Computed values

compound & space group & case & theory & remark & result & lab value \\
\hline
U2Ru2Sn & P4/mbm, tetragonal & (100) slab, slab thickness = 3.7 Å & HSE06 & doubtful: it includes the strain energy of another functional's geometry & surface formation energy 1.7 J/m^2 & - \\
Y2CuS2Te2O14 & P-1, triclinic & - & PBEsol & - & cell volume per atom 13 A^3/atom & volume = 13.27 Å³/atom (298 K, diffraction) \\